First-principles data

TiCu (Pm-3m), cell parameters taken from CuHf by DFT-PBEsol → elastic stiffness constant C12 57.64 GPa, elastic stiffness constant C44 47.50 GPa, largest atomic spin magnetic moment 0.627 Bohr magnetons, Hill-averaged Poisson ratio 0.298, aggregate compressional wave velocity V_P 4.477 km/s, v_t (polycrystal) 2.403 km/s [observed: unstrained TiCu (amorphous): Poisson's ratio = 0.36 (293 K)]
MnFe3Ga4 (P4/mmm), on the lattice of MnFe3Al4 by DFT-HSE06 → computed band-gap energy 0.00 eV
ZnBaNaSb (F-43m), cell parameters taken from NaBaHgSb by mBJ → m_e* 0.25 m_e
U3O8 (P-31m), +1.8% shear strain between [1-100] and [11-20] by DFT-PBEsol → magnetic moment 0.18 μ_B/atom
CaSnS2 (P4/mmm) by rMS-RPBEl → ΔE_f -1.22 eV per atom
UCo4Sn (F-43m) by DFT (LDA) → atomic volume 13.1 Å3/atom
ZrNb2TaS8 (P-6m2) by GFN1-xTB (tight binding) (remark: doubtful: it relaxed to a cell whose proportions differ from the given one's by over 8%) → minimum optical phonon frequency ω_min at the Γ point (imaginary modes negative) -29.08 1/cm
MgMnF6 (Fm-3m), spins 90° spiral by DFT-HSE06 → largest atomic spin magnetic moment 2.821 Bohr magnetons
Ga2SiSe (I-42d) by DFT-HSE06 (remark: doubtful: two programs disagree under PBEsol) → smallest first-neighbour distance of gallium 2.388 Å
TaAg5 (P-62m) by PET-OMat-S (machine-learned potential) → minimum optical phonon frequency ω_min at the Γ point (imaginary modes negative) 66.26 1/cm
rock-salt CaO (Fm-3m), -2.4% uniaxial strain along [110] by DFT-PBEsol → atomic volume 13.4 Å3/atom [observed: unstrained CaO (Fm-3m): volume = 13.92 Å³/atom (300 K, diffraction)]
GaIrCa2O6 (C2/m), +1.5% (010) biaxial strain, out-of-plane dimension fixed by DFT-PBEsol → density of states N(E) averaged over approximately E_F ± 0.2 eV 0.542 states/eV per atom, spin polarization near E_F -38.77 %, largest atomic spin magnetic moment 0.915 Bohr magnetons, E_strain 5.996 meV atom⁻¹, mean in-plane stress (negative in compression) 5.959 GPa